Computed values

r2SCAN meta-GGA predicts that CeAuAl₃ (space group I4mm) (remark: the magnetic order is undecided) has a largest atomic moment of 0.95 μB, a magnetisation of 0.00 T, a size of the spin polarisation at Fermi level of 0.0 % and a lead of parallel spins over the best other order of -2 meV per magnetic atom. When it is measured, the ordered moment is 1.05 μB (for Ce, at 0.3 K, by neutron diffraction, on a powder).
DFT (PBE) gives Na3CoO4 (space group I-42m) a volume of 15 Å³ per atom.